With PET-OMat-S (machine-learned potential), we obtain for YRh2P2 in #129 (+1% [001] uniaxial strain) a mean atomic volume of 16 Å^3/atom.
With MACE-MPA-0 (machine-learned potential), we obtain for Ba2IrAl in #160 a mean atomic volume of 39 Å^3/atom.
With GGA-PBEsol, we obtain for Ni2Ge3 in #15 a mean atomic volume of 15 Å^3/atom.
With SevenNet-0 (machine-learned potential), we obtain for Sr4AuHg3 in Pmm2 (remark: without LO-TO splitting) a highest-frequency Γ mode without LO–TO splitting of 88 cm-1.
With optPBE-vdW, we obtain for HgF in #139 (pressurized to 0.5 GPa) (remark: without LO-TO splitting) a highest-frequency Γ mode without LO–TO splitting of 320 cm-1.
With HSE06@PBE, we obtain for Hf3ZrO8 in #115 a calculated minimum direct band gap of 6.437 eV.
Calculations on CdMn2SSe2 in #44 with GGA-PBEsol (remark: not the ground state) yield a net spin moment of 1.7 μB per atom.
With mBEEF, we obtain for TiAgCo2 in P4/mmm (remark: doubtful: it relaxed to a cell whose proportions differ from the given one's by over 8%) a density of electronic states g(E) within roughly 0.2 eV on either side of the Fermi level of 0.560 states/eV per atom, an average Fermi velocity of 3.568 10⁵ m/s, a degree of spin polarisation around E_F of 0.70 % and a maximum local spin moment of 1.587 Bohr magnetons.
Calculations on Rb2O8IBr in #119 (pressurized to 10 GPa) with GGA-PBEsol yield a mean atomic volume of 15 Å^3/atom.
Calculations on B6NP5 in #25 (biaxially strained by +3% in the (001) plane, cell otherwise fixed) with r²SCAN+D4 yield an average electron effective mass of 0.38 m_0.
Calculations on CdHgZn2S4 in P1 with N12 yield a calculated bandgap of 1.2 eV.
With r²SCAN, we obtain for Ta11Cr in #65 (pressurized to 12 GPa) a density of electronic states g(E) within roughly 0.4 eV on either side of the Fermi level of 1.134 states/eV per atom.
Calculations on N-Nb2O5 ((001) biaxial strain, ε = -2.4%) with GGA-PBEsol (remark: doubtful: the cell isn't fully relaxed) yield a mean atomic volume of 13 Å^3/atom. As measured, unstrained Nb2O5 (C2/c) has a volume of 11.91 Å³/atom (diffraction).
Calculations on Ni4In3Sn2Sb in #156 (keeping the Pd4In3Sn2Sb lattice) with r²SCAN yield a calculated bandgap of 0.0 eV.
Calculations on FeSn2 in #70 with GGA-PBEsol yield a min. optical phonon freq. at Γ (imag. as negative) of 58.75 cm-1.
With GGA-PBEsol, we obtain for KCNO in #57 a mass per unit volume of 2.110 g cm⁻³, an avg. NN distance r_NN of 1.622 angstrom, a length of lattice vector a of 6.018 angstrom, a lattice parameter b of 6.077 angstrom, a unit cell dimension c of 6.980 angstrom and a first-shell ⟨d⟩ at the O site of 1.227 angstrom.
Calculations on YScInN3 in Imm2 (+1.5% uniaxial strain along [001]) with GGA-PBEsol yield a calculated minimum direct band gap of 1.321 eV.
With HSE, we obtain for AgCdAsS4 in #82 a mean atomic volume of 26 Å^3/atom.
Calculations on Ga2Al2N3P in #8 (+2% [001] uniaxial strain) with MS2 yield a density of electronic states g(E) within roughly 0.2 eV on either side of the Fermi level of 0.034 states/eV per atom.
Calculations on TiV5C4 in #83 with v2-sregTM yield a density of electronic states g(E) within roughly 0.2 eV on either side of the Fermi level of 0.523 states/eV per atom.
With M06-SX, we obtain for Ga4B2P5Sb in #156 a calculated bandgap of 0.0 eV.
Calculations on Mg2In2Se3Te2 in #164 (keeping the Mg2In2S3Te2 lattice) with BEEF-vdW yield a calculated bandgap of 1.0 eV.
Calculations on HgCd3SeTe3 in #8 with GGA-PBEsol (remark: doubtful: the gap is so narrow that the bands may be crossed or inverted) yield a calculated bandgap of 0.1 eV.
Calculations on Mo6SnSi in P4/mmm with PET-MAD-S 1.6 (machine-learned potential) yield an elastic stiffness coefficient c44 of 75.85 GPa, a Voigt-Reuss-Hill Poisson ratio ν_VRH of 0.362, a longitudinal sound velocity v_l (polycrystalline) of 5.503 km s⁻¹, a v_t (polycrystal) of 2.561 km s⁻¹ and a Debye temperature (elastic) of 343.3 K.